Simulation summary

Cu3PtSr2 (space group R-3m), on the lattice of Sr2PtPd3 by DFT-r2SCAN => intrinsic resistivity at 300 K 65.6 μΩ cm
AlCu2BaS4 (space group I-42m) by DFT-r2SCAN (remark: doubtful) => intrinsic resistivity at 300 K 128.6 μΩ cm
VTa3Nb2C3 (space group P3m1) by DFT-PBEsol => intrinsic resistivity at 300 K 30.6 μΩ cm
Al9WNbZr (space group Fmm2) by DFT-r2SCAN (remark: doubtful) => intrinsic resistivity at 300 K 40.6 μΩ cm
Ni3Sn (space group I4/mmm) by DFT-r2SCAN => intrinsic resistivity at 300 K 7.2 μΩ cm [observed: Ni3Sn (P63/mmc): resistivity = 6.5 μΩ cm (single crystal, 300 K, resistivity with current along c)]
InLaGe (space group C2/m) by DFT-PBEsol => intrinsic resistivity at 300 K 67.6 μΩ cm
Zr3CN2 (space group Cm), on the lattice of Nb3CN2 by DFT-r2SCAN => intrinsic resistivity at 300 K 44.6 μΩ cm
SnRuCa (space group P4/nmm) by DFT-r2SCAN (remark: doubtful) => intrinsic resistivity at 300 K 41.4 μΩ cm
V4CN3 (space group Cmm2) by DFT-PBEsol => intrinsic resistivity at 300 K 23.4 μΩ cm
NbPt2Ni (space group I-4m2) by DFT-r2SCAN => intrinsic resistivity at 300 K 17.9 μΩ cm
TiMo2Al (space group F-43m) by DFT-PBEsol => intrinsic resistivity at 300 K 73.2 μΩ cm
Ni4AgAl5 (space group P4/mmm) by DFT-r2SCAN => intrinsic resistivity at 300 K 7.3 μΩ cm
AgAuZr2 (space group Cmmm) by DFT-PBEsol => intrinsic resistivity at 300 K 19.4 μΩ cm
NiRhCa2Ge2 (space group P-4m2) by DFT-PBEsol => intrinsic resistivity at 300 K 50.0 μΩ cm
GaNi6As (space group P4/mmm) by DFT-PBEsol (remark: doubtful) => intrinsic resistivity at 300 K 42.2 μΩ cm
MoWTaAs3 (space group R3), on the lattice of TaWMoP3 by DFT-PBEsol => intrinsic resistivity at 300 K 13.1 μΩ cm
TiRh (space group Cmmm) by DFT-r2SCAN => intrinsic resistivity at 300 K 36.5 μΩ cm
Ta4SbC2As (space group P-6m2) by DFT-PBEsol => intrinsic resistivity at 300 K 29.0 μΩ cm
TiWSiN (space group Pmm2) by DFT-PBEsol => intrinsic resistivity at 300 K 27.6 μΩ cm
Ru3HfTaTi (space group P3m1), on the lattice of TiTaNbRu3 by DFT-r2SCAN => intrinsic resistivity at 300 K 21.6 μΩ cm
Cu2GaAl2 (space group P-3m1) by DFT-r2SCAN => intrinsic resistivity at 300 K 8.6 μΩ cm
Hf2CSe MAX phase by DFT-r2SCAN => intrinsic resistivity at 300 K 15.7 μΩ cm
SnInPd (space group Cmmm) by DFT-PBEsol => intrinsic resistivity at 300 K 19.2 μΩ cm
TiNbC (space group P4/nmm) by DFT-PBEsol (remark: doubtful) => intrinsic resistivity at 300 K 36.8 μΩ cm
AuLaSi (space group Pmmm) by DFT-r2SCAN => intrinsic resistivity at 300 K 39.0 μΩ cm
Al4Cu2RuIr (space group Cmm2) by DFT-PBEsol => intrinsic resistivity at 300 K 19.9 μΩ cm
AuNiHfTi (space group P4mm), on the lattice of TiTaNiAu by DFT-r2SCAN => intrinsic resistivity at 300 K 16.8 μΩ cm
IrSrSi (space group P4/nmm) by DFT-r2SCAN => intrinsic resistivity at 300 K 23.0 μΩ cm
Au3Ca2Si (space group R-3m) by DFT-PBEsol => intrinsic resistivity at 300 K 17.1 μΩ cm
Ni2La2GeAs (space group P-6m2) by DFT-r2SCAN => intrinsic resistivity at 300 K 47.6 μΩ cm
AlTi6Sb2 (space group P-62m), on the lattice of Ti6SnSb2 by DFT-PBEsol (remark: doubtful) => intrinsic resistivity at 300 K 70.5 μΩ cm
AlGa2AgLa (space group I-4m2) by DFT-r2SCAN => intrinsic resistivity at 300 K 18.8 μΩ cm